## ordered In0.5Al1.5O3 [#8], O-site N (N_O) (site 4 of 6), 8.33% N-doped
mBJ results
M_tot per cell: 1 μB
largest local spin magnetic moment μ_spin: 0.551 μB

## AlGaO3 (100) surface [#31], slab thickness = 10.7 Å
HSEsol results
remark: doubtful: the cells may differ in a second way, such as a distortion that only some of them made, so their differences needn't come from the stated change
computed E_gap: 4.15 eV
experiment: AlGaO3 (alloy, R-3c): band gap 6.45 eV (film, XPS energy-loss onset)

## HfTiO4, (100) film, about 8 Å thick
PBEsol results
lattice parameter a: 3.885 Å
b-axis length: 10.04 Å
average nearest-neighbor distance: 1.895 Å
separation of the outermost nuclei along the surface normal: 6.509 Å

## zinc-blende GeC [F-43m], neutral Li interstitial, 32-atom cell, C-rich
SevenNet-0 (machine-learned potential) results
formation energy E_f: 0.32 eV

## Ni2GeSi [Pmc21], (010) surface, 5.7 Å film
PBE results
surface energy per unit area: 1.86 J/m²

## NaYAgIn, (110) film, about 8 Å thick
PBEsol results
electronic density of states near the Fermi level (within about 0.2 eV): 0.750 states/eV per atom

## Al2InScO6 [#164]
SevenNet-l3i5 (machine-learned potential) results
compression modulus: 186 GPa

## NiAgIn4 [I422]
PBE results
electronic density of states near the Fermi level (within about 0.2 eV): 0.483 states/eV per atom